Calculated properties

At the HSE06 level, ordered BSe₀.₅S₀.₅ in P3̄m1, no. 164 shows a calculated band gap of 2.72 eV.
According to r²SCAN, Na4B5C5 in C2/m has a calculated band gap of 0.00 eV.
At the HSE06 level, Pt1 S1 Se1 in F4̄3m, no. 216 shows a calculated band gap of 1.64 eV.
At the HSE06 level, Al2 P4 Sn1 Zn1 in I4̄, no. 82 shows a calculated band gap of 2.05 eV.
At the HSE06 level, Gd1 K1 S2 in R3̄m, no. 166 shows a calculated band gap of 3.31 eV. When Gd1 K1 S2 (R-3m) is measured, the band gap is 3.76 eV (doped, band edge in photoluminescence excitation).
According to DD-r2SCANH with spin-orbit coupling, O6 Pb1 Sn1 Ti2 in R3m, no. 160 has a calculated band gap of 2.93 eV.
According to DD-r2SCANH with spin-orbit coupling, P2 S3 Se3 Sn1 in R3, no. 146 has a calculated band gap of 1.74 eV.
At the DD-r2SCANH with spin-orbit coupling level, Ga2 Ge1 N4 Zn1 in Pmc2₁, no. 26 shows a calculated band gap of 3.56 eV. In the lab, Ga2 Ge1 N4 Zn1 (alloy, P63mc) shows a band gap of 3.02 eV.
According to HSE06, LiBe2AlGe4S8Cl8 in C2 has a calculated band gap of 3.67 eV.
At the HSE06 level, NaCu3TiSe4 in P-43m shows a calculated band gap of 2.40 eV.
At the HSE06 level, ordered Mg₀.₅Zn₀.₅Se₂ in P2₁/c, no. 14 shows a calculated band gap of 1.93 eV.
According to r²SCAN, Lu1 Sn4 in R3̄m, no. 166 has a calculated band gap of 0.00 eV.
At the HSE06 level, Ba2 Ga1 In3 P4 in P3m1, no. 156 shows a calculated band gap of 0.59 eV.
According to HSE06, Pb3(AsO4)2 in P21/c has a calculated band gap of 4.72 eV.
According to HSE06, Al1 In1 Mg1 O8 Zn4 in Pm, no. 6 has a calculated band gap of 2.94 eV.
At the DD-r2SCANH with spin-orbit coupling level, IrSiSe in P21/c shows a calculated band gap of 1.47 eV.
At the HSE06 level, As2 Cd1 Mg1 Zn1 in P3m1, no. 156 shows a calculated band gap of 0.56 eV.
At the r2SCAN+U level, F1 Li2 O2 V1 in P3̄m1, no. 164 shows a calculated band gap of 1.15 eV.
According to HSE06, Al1 Bi1 S4 Zn1 in P4/nnc, no. 126 has a calculated band gap of 1.82 eV.
At the r²SCAN level, La3YSn4O14 in R-3m shows a calculated band gap of 3.53 eV.
According to HSE06, Ag2CdSiO4 in I-4 has a calculated band gap of 1.24 eV.
At the r²SCAN level, Al4 Fe16 Si3 Ti5 in Immm, no. 71 shows a calculated band gap of 0.00 eV.
At the HSE06 level, Cd2 Hg1 Te3 in Cmc2₁, no. 36 shows a calculated band gap of 1.06 eV.
At the HSE06 level, Lu6 O12 Te1 in R3̄, no. 148 shows a calculated band gap of 4.68 eV.